Calculated properties

* TiAgGa2 (P4/mmm): DFT (r2SCAN) calculated band gap 0.0 eV
* CaEuSn4 (P2/m): LDA (VWN) calculated band gap 0.0 eV
* Ba2MgZnGe2 (P-4m2): HSE12+SOC calculated band gap 0.0 eV
* CsRbAlGaS4 (C2): DD-r2SCANH+SOC calculated band gap 5.5 eV
* magnesium oxide (P3m1), same cell size and shape as ZnO: DFT-LDA calculated band gap 3.3 eV [measured: unstrained MgO (rock salt, Fm-3m): band gap = 7.7 eV]
* HfSn<sub>4</sub>Se<sub>9</sub>Te (P3m1), same cell size and shape as HfPt<sub>4</sub>Se<sub>9</sub>Te: hybrid DFT (HSE06) calculated band gap 0.0 eV
* Ti<sub>3</sub>Rh (Pm-3n): HISS calculated band gap 0.0 eV
* CaZn<sub>2</sub>Ag<sub>2</sub> (I4/mmm): hybrid DFT (HSE06) calculated band gap 0.0 eV
* ordered Sn<sub>0.5</sub>Ge<sub>0.25</sub>Si<sub>0.25</sub> (Pmm2), (001) biaxial strain, ε = -0.75%: DFT-LDA calculated band gap 0.0 eV
* MnHgSe<sub>2</sub> (R-3m): hybrid DFT (HSE06) calculated band gap 0.0 eV
* Bi<sub>4</sub>S<sub>3</sub>OCl<sub>4</sub> (P3m1): GW (G₀W₀@r2SCAN) calculated band gap 2.5 eV
* cubic boron arsenide (F-43m): M05-2X calculated band gap 3.9 eV [measured: band gap = 1.82 eV (cubic (zinc blende), single crystal, 300 K, UV-visible absorption)]